{"formula": "NaZrS2", "sg": "R3m", "xc": "DFT (r2SCAN)", "theoretical VBM–CBM gap [eV]": 0.00}
{"formula": "Cu", "sg": "Fm-3m", "xc": "DFT-PBE", "electronic density of states near the Fermi level (within about 0.2 eV) [states/eV per atom]": 0.305, "average Fermi velocity [10⁵ m/s]": 10.89, "polycrystalline shear modulus in the Voigt-Reuss-Hill approximation [GPa]": 50.27, "Hill-averaged Young's modulus [GPa]": 134.7, "C11 [GPa]": 174.9, "C12 [GPa]": 123.1, "measured": "shear modulus 48.3 GPa (293 K, 99.9% purity), Young's modulus 125 GPa (fcc, 298 K), C11 169 GPa, C12 123 GPa (fcc, single crystal, 298 K)"}
{"formula": "MnAu", "sg": "C2/m", "case": "-0.5% biaxial strain in the (100) plane", "xc": "rSCAN", "magnetic moment per atom [μB/atom]": 0.00}
{"formula": "Hg2SeTe", "sg": "P3m1", "case": "uniaxial strain ε = +2% along [11-20]", "xc": "SevenNet-0 (machine-learned potential)", "remark": "without LO-TO splitting", "top zone-centre optical mode [cm^-1]": 143}